Computed values

ordered BaCl0.4Br1.6 in P4/n | DFT-PBEsol | volume 34 Å³/atom
LiNbO3-type MgSiO3 | MACE-MPA-0 (machine-learned potential) | elastic tensor component C44 120.2 GPa | Hill-averaged Poisson ratio 0.243 | isotropic aggregate V_P 10.12 km s⁻¹ | transverse acoustic velocity v_T in polycrystalline form 5.892 km s⁻¹ | elastic Debye temperature θ_D 948.0 K [experiment: MgSiO3 (enstatite, Pbca): Poisson's ratio 0.22, Debye temperature 731 K (from elastic constants, from room-temperature mean sound velocity); MgSiO3 (perovskite, Pnma): longitudinal speed of sound 10.94 km/s (298 K), transverse speed of sound 6.69 km/s (298 K, isotropic average)]
MgZn3Se4 in P3m1, on the lattice of MgZn3S4 | DFT-PBEsol (remark: without LO-TO splitting) | highest phonon wavenumber at q = 0 (without LO–TO splitting) 392 cm⁻¹
CuPt-ordered InSb0.5As0.5 | DFT-PBEsol | wavenumber of the lowest-lying optical phonon at the Brillouin zone centre (negative if imaginary) 35.76 cm⁻¹
MnZnOTe in P3m1, (0001)-plane biaxial strain: +1% | DFT-PBE | a-axis length 3.950 Å | lattice parameter c 6.191 Å | crystal density 5.238 g cm⁻³ | average nearest-neighbour interatomic distance 2.198 Å | minimum distance from Te to its nearest neighbors 2.573 Å | longest Te–X distance (X = first-shell neighbor) 2.807 Å
Nb2CN in P3m1, (0001)-plane biaxial strain: -1.5% | DFT-PBEsol | perpendicular strain ε_⊥ along the (0001) normal 1.954 %
Au2ZnGeS4 in I-42m, with the lattice vectors of Au2ZnSnS4 | BLYP | calculated energy band gap 0.0 eV
Hf2ZrNbO8 in P-4m2 | DFT-PBE (remark: doubtful) | density of states N(E) averaged over approximately E_F ± 0.4 eV 0.260 states/eV per atom
wurtzite MgSe | DFT-PBE | volume 27 Å³/atom
ordered ZnSe0.75S0.25 in Pm-3m | DFT-PBE | wavenumber of the lowest-lying optical phonon at the Brillouin zone centre (negative if imaginary) -70.93 cm⁻¹
Ni2InSn in Fm-3m, (001)-plane biaxial strain: -2% | vdW-DF-cx | calculated energy band gap 0.0 eV
HfNbSi2C4 in P3m1, uniaxially strained by +0.75% along [0001] | DFT (LDA) | density of states N(E) averaged over approximately E_F ± 0.4 eV 0.267 states/eV per atom
ReCoSi2 in P2_1 | DFT-PBEsol | ΔE_f -0.5 eV atom⁻¹
TaAs in I41md, -2.25% biaxial strain in the (001) plane, other dimensions held | DFT-PBE | calculated energy band gap 0.0 eV
Ge2ZrSiO6 in Pmm2 | DFT (r2SCAN) | volume 12 Å³/atom
NbMoSe3S in P3m1, (0001)-plane biaxial strain: -3% | PBE+D3(BJ) | volume 19 Å³/atom
Pd in I4/mmm | DFT-PBEsol | density of states N(E) averaged over approximately E_F ± 0.2 eV 1.501 states/eV per atom | Fermi-surface average of v_F 4.218 10⁵ m/s
ordered Si0.5Ge2.5N4 in Pm, +3% biaxial strain parallel to (001), zero out-of-plane strain | DFT-PBE | average nearest-neighbour interatomic distance 1.859 Å | minimum distance from Ge to its nearest neighbors 1.871 Å | longest Ge–X distance (X = first-shell neighbor) 1.929 Å
PbSiCS in R3m, pressurized to 2 GPa | DFT-PBE | volume 22 Å³/atom
Nb2S5 in I4/mmm | SevenNet-0 (machine-learned potential) | wavenumber of the lowest-lying optical phonon at the Brillouin zone centre (negative if imaginary) -93.33 cm⁻¹
Na2Ba6BiAsO12 in R-3 | MACE-MPA-0+D3(BJ) (machine-learned potential) | volume 17 Å³/atom
MgZnAl4Te8 in F-43m | MACE-MPA-0 (machine-learned potential) | wavenumber of the lowest-lying optical phonon at the Brillouin zone centre (negative if imaginary) 46.77 cm⁻¹
Ba2TiSnO6 in P4/mmm | DFT (r2SCAN) (remark: doubtful) | hole effective mass (harmonic mean over directions) 1.455 mₑ
Pt4Ni2Ge3 in Amm2, uniaxially strained by +1% along [001] | DFT-PBEsol | a-axis length 3.229 Å | lattice constant b 11.73 Å | lattice parameter c 6.786 Å | crystal density 14.41 g cm⁻³ | average nearest-neighbour interatomic distance 2.450 Å | minimum distance from Ge to its nearest neighbors 2.374 Å
GeSc4Te7 in P-3m1 | rev-vdW-DF2 (remark: doubtful) | lattice parameter c 23.75 Å
EuPtGe3 in I4mm | DFT-PBEsol | crystal density 9.571 g cm⁻³ | average nearest-neighbour interatomic distance 2.610 Å | a-axis length 4.444 Å | lattice parameter c 9.927 Å | mean distance between the europium site and the 17 closest atoms 3.362 Å [experiment: a = 4.463, c = 10.062 Å (293 K, Guinier powder XRD)]
MoRu2Al in Fm-3m | DFT-PBE | crystal density 9.445 g cm⁻³ | average nearest-neighbour interatomic distance 2.648 Å | a-axis length 6.114 Å | mean distance between the molybdenum site and the 8 closest atoms 2.648 Å
PtTe in R-3m, (10-10)-plane biaxial strain: -1.2% | rev-vdW-DF2 | volume 23 Å³/atom [experiment: unstrained PtTe (R-3m): volume 22.65 Å³/atom (diffraction)]
AlAs | DFT-PBEsol | average high-frequency dielectric constant 9.597 | long-wavelength refractive index n_∞ averaged over polarisation directions 3.098 | linear birefringence (e-ray index minus o-ray index) 0.000 [experiment: electronic permittivity 8.16 (300 K), refractive index 3.18 (near band-gap wavelength)]
BiSb in P6_3/mmc | PBE+D4 | volume 32 Å³/atom
Sr2GaTaO6 in I4/m, +0.5% biaxial strain in the (001) plane | DFT-PBE (remark: doubtful) | hole effective mass (harmonic mean over directions) 1.536 mₑ
Cd2SnO4 in Pbam | DFT (r2SCAN) | bulk modulus B 158 GPa